Computed values

| crystal | symmetry | system | method | remark | result | expt. |
|---|---|---|---|---|---|---|
| Rb2ScAgBr6 | Fm-3m | - | HSE06 | - | theoretical band-gap energy 4.14 eV | - |
| ordered Mg7Al0.5Ga0.5 | Amm2 | applied [100]–[001] shear of +4.5% | CHGNet 0.3.0 (machine-learned potential) | - | strain energy 1.214 meV per atom; shear stress component 0.387 GPa | - |
| TaCr6Sn2Ge4 | P6/mmm | - | PBE | - | ΔEf 0.06 eV atom⁻¹ | - |
| SnMoSe4 | P-6m2 | ε_biax = -1% in the (0001) plane | rev-vdW-DF2 | - | density of states within about 0.2 eV of the Fermi energy 0.353 states/eV per atom; strain energy 1.262 meV per atom; average in-plane stress (tensile positive) -1.202 GPa | - |
| PdNiAs | P-62m | uniaxial strain ∥ [11-20]: +3.6%, transverse dimensions constant | PBE | - | mean nearest-neighbour (NN) spacing 2.462 angstrom; shortest Pd–neighbor distance in the first coordination shell 2.555 angstrom; longest Pd bond length in the first coordination shell 3.391 angstrom | - |
| wurtzite gallium antimonide | P63mc | -1.5% uniaxial strain parallel to [0001] | PBEsol | - | strain energy 2.251 meV per atom; uniaxial stress σ (positive in tension) -1.519 GPa | - |
| magnesium dititanate | Cmc21 | - | GFN1-xTB (tight binding) | - | theoretical band-gap energy 1.83 eV | MgTi2O5 (Cmcm): band gap 3.6 eV (298 K) |
| KLaRu2O6 | P4/mmm | -1.2% uniaxial strain along [001] | PBE | - | cell volume per atom 12.4 Å^3/atom | - |
| double perovskite La2CrFeO6 | R-3 | +3% uniaxial strain parallel to [1-100] | MACE-MPA-0+D3(BJ) (machine-learned potential) | - | strain energy 6.304 meV per atom; uniaxial stress σ (positive in tension) 6.005 GPa | - |
| Nb6SiAs | Pm-3 | - | r2SCAN | - | density of states within about 0.2 eV of the Fermi energy 0.932 states/eV per atom | - |
| ScBiGa2O6 | R3 | - | BLYP | - | C13 43.35 GPa; C33 145.7 GPa; C44 38.48 GPa; ν_VRH 0.306; aggregate compressional wave velocity VP 5.021 km/s; S-wave velocity of the polycrystalline material 2.652 km/s | - |
| NbHf2C2N | P3m1 | - | revPBE | - | ΔEf -1.04 eV atom⁻¹ | - |
| barium manganate(V) | R-3m | uniaxial strain ∥ [0001]: +1.5%, transverse dimensions constant | PBEsol | - | effective mass of electrons 1.68 mₑ | - |
| CuInAsCl | R3m | - | r2SCAN+D3(BJ) | doubtful: it includes the strain energy of another functional's geometry | ΔEf -0.17 eV atom⁻¹ | - |
| InCrO3 | Pna21 | spins alternating (010) planes | TPSS | - | maximum site-projected spin moment 2.696 μB | InCrO3 (Pnma): ordered moment 2.5 μB (for Cr, 1.5 K, neutron powder diffraction) |
| K5AgSe3 | P-62m | -1.5% biaxial strain in the (0001) plane | PBEsol | - | cell volume per atom 34.6 Å^3/atom | - |
| LiNiMo2O8 | C2/c | - | PBE+U | - | ΔEf -1.85 eV atom⁻¹ | - |
| ordered AlSe0.75S0.25 | P3m1 | - | PBE+D3(BJ) | - | density 3.301 g/cm3; mean nearest-neighbour (NN) spacing 2.418 angstrom; a-axis length 3.684 angstrom; average nearest-neighbor distance at the 4-coordinate Al site 2.454 angstrom | - |
| Be2PI | P3m1 | on the lattice of Be2AsI | HSE06 | - | theoretical smallest direct gap 3.365 eV | - |
| AsGaN2 | P3m1 | - | MACE-MPA-0 (machine-learned potential) | without LO-TO splitting | ω_max(Γ) 564 cm-1 | - |
| hafnium silicate | P-6m2 | - | PBEsol | doubtful | directionally averaged hole effective mass (harmonic mean) 2.038 mₑ | - |
| Li2TiWO6 | P4/m | - | HSE06 | - | theoretical smallest direct gap 3.226 eV | - |
| W2IrNi | Pmm2 | - | MACE-MPA-0 (machine-learned potential) | - | minimum optical phonon frequency ω_min at the Γ point (imaginary modes negative) 69.38 cm-1 | - |
| wurtzite gallium nitride | - | - | GFN1-xTB (tight binding) | - | minimum optical phonon frequency ω_min at the Γ point (imaginary modes negative) 97.04 cm-1 | - |